Hg5ZnSTe5 (space group P3m1) was studied in DFT (PBEsol), where its elastic stiffness c44 equals 12.34 GPa, its Poisson's ratio (Voigt–Reuss–Hill average) equals 0.354, its polycrystalline longitudinal sound velocity equals 2.895 km s⁻¹, its transverse elastic wave velocity in the polycrystal equals 1.378 km s⁻¹ and its Debye temperature derived from elastic moduli equals 145.6 K.
NbFeIr2 (space group P4/mmm) was studied in MACE-MPA-0 (machine-learned potential), where its G_VRH equals 141.9 GPa, its VRH-averaged elastic modulus E equals 363.8 GPa, its elastic stiffness c11 equals 423.0 GPa, its elastic stiffness c12 equals 194.9 GPa, its elastic stiffness c13 equals 204.6 GPa and its elastic stiffness c33 equals 448.2 GPa.
C12H12CrO6 (space group R3) was studied in rVV10 (remark: without LO-TO splitting), where its highest-frequency Γ mode without LO–TO splitting equals 3190 cm⁻¹.
Within PET-OMat-S (machine-learned potential), MgY2Ag (space group Amm2) is found to have a bulk modulus of 46 GPa.
Ta4Cr2C3 (space group P3m1) was studied in PET-OMat-S (machine-learned potential), where its bulk modulus equals 227 GPa.
Within r2SCAN+D3(BJ), C17H22O5S (space group P1) (at 3 GPa) (remark: doubtful) is found to have a reciprocal of the direction-averaged inverse hole effective mass of 3.522 m_0.
FeCo2Ga (space group Fm-3m) (-0.8% biaxial strain in the (001) plane) was studied in mBEEF, where its average DOS within approximately ±0.2 eV of the Fermi level equals 0.309 states/eV per atom, its mean Fermi velocity ⟨vF⟩ equals 5.611 10⁵ m/s, its spin polarization P close to the Fermi level equals 26.59 %, its largest local spin magnetic moment μ_spin equals 2.859 μ_B, its E_strain equals 1.523 meV/atom and its average in-plane stress (σxx + σyy)/2 (tensile > 0) equals -2.437 GPa.
TaWO5 (space group C2/c) was studied in MACE-MPA-0 (machine-learned potential), where its average volume per atom equals 12.7 Å3/atom.
BaSiN2 (space group I-42d) was studied in LAK, where its enthalpy of formation equals -1.21 eV per atom.
Ca4Sn3O10 (space group I4/mmm) was studied in N12, where its effective mass of electrons equals 0.35 m_0.
Within rVV10, C20H17ClN2O4 (space group P1) (at 8 GPa) is found to have an average volume per atom of 7.6 Å3/atom. As measured, C20H17ClN2O4 (P1) at ambient pressure has a volume of 10.29 Å³/atom (296 K, diffraction).
Within PET-MAD-S 1.6 (machine-learned potential), Sr2Sn2SeS3 (space group I4/mmm) is found to have an elastic stiffness c44 of 18.68 GPa, a Poisson's ratio (Voigt–Reuss–Hill average) of 0.265, a polycrystalline longitudinal sound velocity of 4.486 km s⁻¹, a transverse elastic wave velocity in the polycrystal of 2.538 km s⁻¹ and a Debye temperature derived from elastic moduli of 280.5 K.